Simulation summary

[PW91] trigonal CrMoN2 in P-3m1, no. 164, +2% biaxial strain in the (0001) plane: near-Fermi-level density of states (DOS, window half-width ≈ 0.2 eV) = 0.681 states/eV per atom, average Fermi velocity = 4.242 10⁵ m/s
[PBE] TaSi2C3 in I-4m2: near-Fermi-level density of states (DOS, window half-width ≈ 0.2 eV) = 0.360 states/eV per atom
[vdW-DF-C09] Heusler TiCo2Sn in Fm-3m (remark: doubtful: the smearing may have much effect on the result): near-Fermi-level density of states (DOS, window half-width ≈ 0.2 eV) = 0.710 states/eV per atom, average Fermi velocity = 2.033 10⁵ m/s, spin polarization around the Fermi energy = -10.74 %, highest spin moment of any atom = 0.847 Bohr magnetons [lab value: ordered moment = 1.03 μB (for Co, Moment per Co)]
[revPBE] cubic Ti3NbC4 in P-43m, no. 215, +2% uniaxial strain along [110]: near-Fermi-level density of states (DOS, window half-width ≈ 0.2 eV) = 0.404 states/eV per atom
[PBEsol] rhombohedral MnZnTe2 in R-3m, no. 166, +2.4% uniaxial strain along [0001], other dimensions held: near-Fermi-level density of states (DOS, window half-width ≈ 0.2 eV) = 0.513 states/eV per atom, average Fermi velocity = 4.902 10⁵ m/s, spin polarization around the Fermi energy = 0.55 %, highest spin moment of any atom = 3.625 Bohr magnetons, ΔE vs. the undeformed cell = 3.960 meV/atom, uniaxial stress (tension positive) = 2.341 GPa
[WC] A15 V3Pt in Pm-3n: near-Fermi-level density of states (DOS, window half-width ≈ 0.2 eV) = 1.384 states/eV per atom
[PBE+D3(BJ)] trigonal Ti2SSe3 in P3m1, no. 156: near-Fermi-level density of states (DOS, window half-width ≈ 0.2 eV) = 0.293 states/eV per atom
[PBE] Hf4ZrN5 in R-3m: near-Fermi-level density of states (DOS, window half-width ≈ 0.2 eV) = 0.316 states/eV per atom